First-principles data

Crystal, Symmetry, Case, observed, Functional, Remark, ω_max(Γ) [1/cm]
trigonal In3GaSe3S, "P3m1, #156", +1.2% biaxial strain parallel to (0001), -, PBE+D3(BJ), without LO-TO splitting, 267
NbAs, I41md, -, "highest zone-centre phonon 268 cm⁻¹ (at room temperature, by Raman spectroscopy, on a single crystal)", PBE, "doubtful: the k-mesh, or the interpolation on it, may be too coarse; without LO-TO splitting", 258
fluorite-type CoSi2, -, -, -, PBE, without LO-TO splitting, 332
LiGa3, Pm-3m, on the lattice of LiAl3, -, PET-MAD-S 1.6 (machine-learned potential), without LO-TO splitting, 324
hexagonal NbWS4, "P-6m2, #187", -, -, PBE+D3(BJ), without LO-TO splitting, 419
tetragonal Ba2SrZr3O9, "P4/mmm, #123", -, -, rigid-ion Morse (force field), without LO-TO splitting, 880
tetragonal BTaO4, "I4_1/amd, #141", -, -, r2SCAN, without LO-TO splitting, 1004
tetragonal ordered Sc0.5In0.5N, "P4/mmm, #123", -, -, r2SCAN, without LO-TO splitting, 526
cubic LuCu2Tl, "Fm-3m, #225", -, -, PET-OMAD-S (machine-learned potential), without LO-TO splitting, 147
orthorhombic AlB3N4, "Imm2, #44", pressurized to 1.5 GPa, -, PBE+D3(BJ), without LO-TO splitting, 1531
rhombohedral ordered Si0.5Ge0.5, "R-3m, #166", +0.5% biaxial strain parallel to (0001), "Si0.5Ge0.5 (diamond-type random alloy, Fd-3m): highest zone-centre phonon 490 cm⁻¹ (film, 300 K, Raman scattering)", GFN1-xTB (tight binding), without LO-TO splitting, 389
alpha-Co, "P6_3/mmc, #194", pressurized to 5 GPa, -, PET-OMat-S (machine-learned potential), without LO-TO splitting, 339
B1 LiBr, -, -, "LiBr (Fm-3m): highest zone-centre phonon 170 cm⁻¹ (film, far-infrared transmission)", PBE, without LO-TO splitting, 141
TaMoCuAl5, P4/mmm, -, -, SevenNet-0 (machine-learned potential), without LO-TO splitting, 315
tetragonal NbP, "I4_1md, #109", "(001) plane strained biaxially by -3%, remaining dimensions unchanged", "unstrained NbP (non-centrosymmetric body-centred tetragonal (NbAs type), I41md): highest zone-centre phonon 389.2 cm⁻¹ (single crystal, 300 K, polarized micro-Raman)", MACE-MPA-0 (machine-learned potential), without LO-TO splitting, 354
trigonal ZrTi2N3, "P-3m1, #164", pressurized to 5 GPa, -, PET-OMat-S (machine-learned potential), without LO-TO splitting, 571
NiPS3, -, "sheet, +4.5% biaxial strain in its plane", -, optB88-vdW, doubtful; without LO-TO splitting, 496
cubic Cs3AlF6, "Fm-3m, #225", -1% strain applied along the [111] axis, -, r2SCAN, without LO-TO splitting, 566
tetragonal HoPtBi, "P4_2/mmc, #131", -, -, SevenNet-0 (machine-learned potential), without LO-TO splitting, 135
orthorhombic Cd2ZnTe3, "Imm2, #44", -2% biaxial strain parallel to (010), -, PET-MAD-S 1.6 (machine-learned potential), without LO-TO splitting, 178
hexagonal HfWN2, "P-6m2, #187", -, -, MACE-MPA-0 (machine-learned potential), without LO-TO splitting, 397
orthorhombic AgCuS, "Cmcm, #63", +3% biaxial strain parallel to (001), -, PBEsol, doubtful: it relaxed to a cell whose proportions differ from the given one's by over 8%; without LO-TO splitting, 271
monoclinic ordered Ge0.25Si0.75, "C2, #5", -, "Ge0.25Si0.75 (diamond-type random alloy, Fd-3m): highest zone-centre phonon 502 cm⁻¹ (film, 300 K, Raman scattering)", PBEsol, without LO-TO splitting, 514
orthorhombic TiSi, "Cmmm, #65", +4.5% biaxial strain parallel to (001), -, PET-OMat-S (machine-learned potential), without LO-TO splitting, 354
trigonal CoCuAl, "P3m1, #156", -, -, EAM (force field), doubtful: it relaxed to a cell whose proportions differ from the given one's by over 8%; without LO-TO splitting, 262
B1 ScS, -, +0.75% biaxial strain parallel to (110), -, BLYP, without LO-TO splitting, 267
Ga6SbPS4, C2/m, -, -, PET-MAD-S 1.6 (machine-learned potential), without LO-TO splitting, 260
B1 ScP, -, pressurized to 12 GPa, -, MACE-MPA-0 (machine-learned potential), without LO-TO splitting, 375
cubic YNiBi, "F-43m, #216", keeping the YPdBi lattice, -, SevenNet-0 (machine-learned potential), without LO-TO splitting, 129
tetragonal Y2Sc5GaN8, "P4/mmm, #123", +1% biaxial strain parallel to (001), -, SevenNet-l3i5 (machine-learned potential), without LO-TO splitting, 647
rhombohedral BaTiO3, -, +1.6% biaxial strain parallel to (10-10), "unstrained BaTiO3 (R3m): highest zone-centre phonon 522 cm⁻¹ (single crystal, Raman scattering)", CHGNet 0.3.0+D3(BJ) (machine-learned potential), without LO-TO splitting, 546
WS2, -, "isolated sheet, -1.5% in-plane biaxial strain", -, PBE, without LO-TO splitting, 438